[r2SCAN+D4] CaCl2-type calcium dibromide: static dielectric constant ε_0 = 7
[DFT (LDA)] trigonal ordered WS1.75Se0.25 (space group P3m1), +2.4% biaxial strain in the (0001) plane, other dimensions held: calculated smallest direct gap = 1.150 eV
[BLYP+D3] cubic ZnTe (zinc telluride) (space group F-43m), +2.4% biaxial strain in the (001) plane, other dimensions held (remark: without LO-TO splitting): top zone-centre optical mode = 164 1/cm [experimental value: unstrained ZnTe (zinc blende, F-43m): highest zone-centre phonon = 177 cm⁻¹ (single crystal, 300 K, off-resonance Raman)]
[MACE-MPA-0 (machine-learned potential)] cubic WP (tungsten monophosphide) (space group F-43m): energy relative to the WC-type phase = 897.3 meV/atom
[DFT (LDA)] diamond cubic elemental silicon (space group Fd-3m): arithmetic mean of the Voigt and Reuss shear moduli = 65.82 GPa, Hill-averaged Young's modulus = 160.9 GPa, stiffness matrix element C11 = 163.9 GPa, stiffness matrix element C12 = 63.09 GPa, stiffness matrix element C44 = 78.69 GPa [experimental value: shear modulus = 66.6 GPa (isotropic aggregate from single-crystal elastic data), Young's modulus = 165 GPa (single crystal, whisker), C11 = 165.7 GPa (single crystal, 293 K, ultrasonic), C12 = 64.4 GPa (diamond, single crystal, 298 K), C44 = 79.5 GPa (diamond cubic, single crystal, 300 K, picosecond acoustics phonon imaging)]
[DFT-PBEsol] tetragonal ordered Ge0.5Si2.5N4 (space group I-4), +2% biaxial strain in the (001) plane: a-axis lattice constant = 6.632 Å, unit cell dimension c = 6.405 Å, calculated density = 3.833 g/cc, average nearest-neighbor distance ⟨d_NN⟩ = 1.761 Å, minimum first-shell coordination distance d_min of Ge = 1.844 Å, largest Ge–ligand distance in the first coordination shell = 1.844 Å
[MACE-MPA-0 (machine-learned potential)] orthorhombic CoAu2Ag intermetallic (space group Pmm2): lowest zone-centre optic mode frequency (negative when imaginary) = 50.36 1/cm
[SevenNet-l3i5+D3(BJ) (machine-learned potential)] triclinic ordered Hf0.75Zr0.25O2 (space group P1): cell volume per atom = 12 Å3/atom
[r2SCAN+SOC] trigonal InAlNSb (space group P3m1) (remark: doubtful: it includes the strain energy of another functional's geometry): ΔE_f = -0.1 eV/atom
[SCAN] monoclinic MnBiS2Cl (space group C2/m), +3% biaxial strain in the (001) plane, other dimensions held: highest spin moment of any atom = 4.501 μB
[PBE0@PBE] InAlP2 (space group P-4m2): calculated electronic band gap = 2.9 eV [experimental value: Al0.5In0.5P (alloy, F-43m): smallest direct gap = 2.61 eV (film, 6e+17 carriers per cm³, p-type cladding layer in laser structure, photoreflectance)]
[DFT-PBEsol] tetragonal Li2SbNbO6 (space group P4/m): calculated smallest direct gap = 2.391 eV
[rev-vdW-DF2] SnWS4 (space group P2/m), at 4 GPa: cell volume per atom = 19 Å3/atom
[GFN1-xTB (tight binding)] tetragonal ordered In0.25Ga0.75P (space group P-4m2): cell volume per atom = 23 Å3/atom
[MEAM (force field)] rock-salt NbC (space group Fm-3m), +1.5% biaxial strain in the (001) plane: E(ε) − E(0) = 9.156 meV/atom, direction-averaged in-plane stress σ_ip (positive for tension) = 7.992 GPa
[DFT-PBEsol] GeSb2Te4 (GST-124), nanosheet (remark: doubtful): electron affinity χ = 4.3 eV
[DFT-PBEsol] monoclinic ZnN2H4S (space group P2_1): static dielectric constant ε_0 = 6
[PET-MAD-S 1.6 (machine-learned potential)] VZn2Al (space group P4/mmm), -3% biaxial strain in the (100) plane, other dimensions held: E(ε) − E(0) = 23.26 meV/atom, direction-averaged in-plane stress σ_ip (positive for tension) = -9.789 GPa
[HSE06@PBE] ZrSnN2Cl2, nanosheet, -2% biaxial strain in its plane: calculated smallest direct gap = 2.965 eV
[SevenNet-l3i5 (machine-learned potential)] tetragonal PdPt2Ni3Si6 (palladium platinum nickel silicide) (space group P4mm) (remark: without LO-TO splitting): top zone-centre optical mode = 447 1/cm
[DFT-PBEsol] tetragonal TiSi3C4 (space group P-4m2): harmonic average of the effective mass of holes over crystal directions = 0.653 m_e, arithmetic mean of the Voigt and Reuss shear moduli = 94.66 GPa, Hill-averaged Young's modulus = 246.0 GPa, stiffness matrix element C11 = 430.1 GPa, stiffness matrix element C12 = 42.06 GPa
[DFT-PBE] monoclinic TaW2MoSi8 (tantalum tungsten molybdenum silicide) (space group P2/m): density of states N(E) averaged over approximately E_F ± 0.4 eV = 0.238 states/eV per atom
[DFT (LDA)] cubic PtSnS (platinum tin sulfide) (space group P2_13): calculated smallest direct gap = 0.973 eV
[DFT-PBE] Hf3Zr3Ti2O16 (space group C2): harmonic average of the effective mass of holes over crystal directions = 3.343 m_e
[PBE+U] rhombohedral LiMnC2O6 (space group R-3): magnetic moment per atom = 0.4 μB per atom
[DFT-PBE] tetragonal Ta2O5 (tantalum(V) oxide) (space group I4/mmm), at 6 GPa: volumetric change = -4.006 %
[MS2] Pt2Ni2GeSi3 (space group Pm), +3.6% uniaxial strain along [001]: calculated electronic band gap = 0.0 eV
[PET-OMat-S (machine-learned potential)] tetragonal NiS (nickel monosulfide) (space group P4_2/mmc), on the lattice of PtS: arithmetic mean of the Voigt and Reuss shear moduli = 29.95 GPa, Hill-averaged Young's modulus = 72.68 GPa, stiffness matrix element C11 = 77.36 GPa, stiffness matrix element C12 = 11.08 GPa, stiffness matrix element C13 = 23.59 GPa, stiffness matrix element C33 = 123.2 GPa
[MACE-MPA-0 (machine-learned potential)] K3SbTe4 (space group R3c), -2.4% uniaxial strain along [11-20] (remark: doubtful): E(ε) − E(0) = 0.434 meV/atom, longitudinal stress in uniaxial tension (+) or compression (−) = -0.140 GPa
[DFT-r2SCAN] hexagonal W4Mo3N7 (tungsten molybdenum nitride) (space group P-6m2), P-6m2 order with 21% unlike pairs: density of states N(E) averaged over approximately E_F ± 0.4 eV = 0.540 states/eV per atom
[DFT-HSE06] orthorhombic Li3TaO4 (trilithium tantalate) (space group Pmn2_1), +0.5% uniaxial strain along [001]: calculated smallest direct gap = 7.237 eV [experimental value: unstrained Li3TaO4 (alloy, Fm-3m): smallest direct gap = 4.95 eV (diffuse reflectance)]
[DFT-r2SCAN] rhombohedral ordered Ge0.75Si0.25 (space group R-3m): cell volume per atom = 22 Å3/atom